Simulation summary

GGA-PBEsol predicts that Ga4N2PSb (Pm) (remark: doubtful: it relaxed to a cell whose proportions differ from the given one's by over 8%) has a θD from elastic constants of 378.5 K. r²SCAN gives Ge2N2O (Cmc21) (under biaxial strain of +0.8% in the (001) plane) a unit cell dimension a of 9.405 Å, a b-axis length of 5.821 Å, a cell length c of 5.115 Å, a ρ_calc of 4.489 g/cm³, an average nearest-neighbor distance ⟨dNN⟩ of 1.786 Å and a shortest Ge–neighbor distance in the first coordination shell of 1.761 Å. As measured, Ge2N2O (Cmc21) has a = 9.312, b = 5.755, c = 5.105 Å (diffraction, on the paper's own axes). r²SCAN predicts that Al3O7P (R3m) has a static dielectric constant of 7.0. HSE predicts that Ca2N4SeSr6 (R3m) (under biaxial strain of -0.8% in the (0001) plane) has a volume of 26.4 Å^3/atom. HSE gives Cl6CrCsNa (P312) (remark: doubtful: the run may have ended in a false, metastable or unconverged electronic or spin state; without LO-TO splitting) an ω_max(Γ) of 378 cm-1. r2SCAN+D3(BJ) predicts that AsGeSe (Pnna) (under biaxial strain of +1.5% in the (001) plane) has a unit cell dimension a of 5.158 Å, a b-axis length of 10.34 Å, a cell length c of 11.74 Å, a ρ_calc of 4.809 g/cm³, an average nearest-neighbor distance ⟨dNN⟩ of 2.401 Å and a shortest Se–neighbor distance in the first coordination shell of 2.364 Å. Measurements on AsGeSe (Pnna) find a = 5.062, b = 10.117, c = 11.687 Å (diffraction, on the paper's own axes). Measurements on unstrained AsGeSe (Pnna) find a density of 5.03 g/cm³ (X-ray density, X-ray diffraction). PET-MAD-S 1.6 (machine-learned potential) gives Cd5Hg3S5Se3 (P3m1) (at the lattice parameters of Hg3Zn5S5Se3) a lowest zone-centre optic mode frequency (negative when imaginary) of -28.17 cm-1. LDA gives Ba3Ca (Fm-3m) an enthalpy of formation of 0.02 eV/atom. rigid-ion Morse (force field) predicts that O3Sr2Zn (Immm) has a volume of 15.0 Å^3/atom. DD-RSH-CAM gives BeSeTe3Zn3 (Amm2) a computed E_gap of 2.44 eV. r²SCAN predicts that GeSi (P3m1) (+4.5% biaxial (0001) strain at constant perpendicular cell length) has a computed smallest direct gap of 0.219 eV. HSE gives AlCoMnTa (F-43m) a computed E_gap of 1.48 eV.